DFT results

BiCuOSe (bismuth copper oxyselenide) (P4/nmm) by B3LYP => isotropic shear modulus 18.4 GPa, aggregate Young's modulus 50.9 GPa, Poisson coefficient ν in the isotropic approximation 0.385, C11 139 GPa, C12 53.4 GPa, C13 48.0 GPa; vs experiment: Young's modulus 78.8 GPa (powder, 300 K), Poisson's ratio 0.25 (298 K)
mullite-type Bi2Ga4O9 by SCAN => isotropic shear modulus 56.3 GPa, aggregate Young's modulus 143 GPa, Poisson coefficient ν in the isotropic approximation 0.269, C11 145 GPa, C12 73.8 GPa, C13 63.4 GPa
scheelite hafnium germanate by vdW-DF3-opt2 => isotropic shear modulus 98.4 GPa, aggregate Young's modulus 258 GPa, Poisson coefficient ν in the isotropic approximation 0.312, C11 422 GPa, C12 174 GPa, C13 139 GPa
Tl3AsSe3 (thallium arsenic selenide) (R3m) by OFR2 => isotropic shear modulus 5.79 GPa, aggregate Young's modulus 16.0 GPa, Poisson coefficient ν in the isotropic approximation 0.383, C11 29.6 GPa, C12 18.0 GPa, C13 20.1 GPa; vs experiment: C11 33.9 GPa (acoustic velocity)
K2Zn(CN)4 (potassium tetracyanozincate) (Fd-3m) by revPBE+D3 => isotropic shear modulus 3.84 GPa, aggregate Young's modulus 10.6 GPa, Poisson coefficient ν in the isotropic approximation 0.380, C11 22.7 GPa, C12 10.7 GPa, C13 10.7 GPa
Cr3Si (trichromium silicide) (Pm-3n) by vdW-DF-cx => isotropic shear modulus 163 GPa, aggregate Young's modulus 405 GPa, Poisson coefficient ν in the isotropic approximation 0.243, C11 512 GPa, C12 139 GPa, C13 139 GPa; vs experiment: shear modulus 137 GPa, Young's modulus 351 GPa, Poisson's ratio 0.286, C11 416 GPa, C12 98.7 GPa
hexagonal ReB2 (P63/mmc) by r²SCAN+rVV10 => isotropic shear modulus 295 GPa, aggregate Young's modulus 694 GPa, Poisson coefficient ν in the isotropic approximation 0.178, C11 681 GPa, C12 163 GPa, C13 127 GPa; vs experiment: shear modulus 273 GPa (hexagonal ReB2 type, 295 K, resonant ultrasound spectroscopy), Young's modulus 642 GPa (polycrystal, 300 K, resonant ultrasound spectroscopy), Poisson's ratio 0.21 (hexagonal ReB2 type, 295 K, resonant ultrasound spectroscopy), C11 674 GPa (hexagonal ReB2 type, 295 K, resonant ultrasound spectroscopy), C12 192 GPa (hexagonal ReB2 type, 295 K, resonant ultrasound spectroscopy), C13 185 GPa (295 K, resonant ultrasound spectroscopy)
spodumene (LiAlSi2O6) by r²SCAN => isotropic shear modulus 85.4 GPa, aggregate Young's modulus 215 GPa, Poisson coefficient ν in the isotropic approximation 0.257, C11 229 GPa, C12 96.9 GPa, C13 106 GPa; vs experiment: shear modulus 72 GPa (spodumene, single crystal, 298 K, isotropic aggregate value), Poisson's ratio 0.26 (spodumene, isotropic Voigt-Reuss-Hill average from single-crystal elastic constants); LiAlSi2O6 (keatite type, P41212): Young's modulus 118 GPa (ceramic)
K2Mg(CO3)2 (potassium magnesium carbonate) (R-3m) by revPBE => isotropic shear modulus 22.5 GPa, aggregate Young's modulus 55.7 GPa, Poisson coefficient ν in the isotropic approximation 0.237, C11 121 GPa, C12 41.7 GPa, C13 10.1 GPa
geikielite (magnesium titanate) by optB86b-vdW => isotropic shear modulus 89.2 GPa, aggregate Young's modulus 228 GPa, Poisson coefficient ν in the isotropic approximation 0.276, C11 325 GPa, C12 137 GPa, C13 88.5 GPa
chalcopyrite zinc germanium arsenide by SCAN => isotropic shear modulus 43.6 GPa, aggregate Young's modulus 108 GPa, Poisson coefficient ν in the isotropic approximation 0.242, C11 111 GPa, C12 49.5 GPa, C13 50.2 GPa
rock-salt lanthanum monotelluride by r²SCAN+rVV10 => isotropic shear modulus 24.0 GPa, aggregate Young's modulus 63.7 GPa, Poisson coefficient ν in the isotropic approximation 0.326, C11 155 GPa, C12 13.8 GPa, C13 13.8 GPa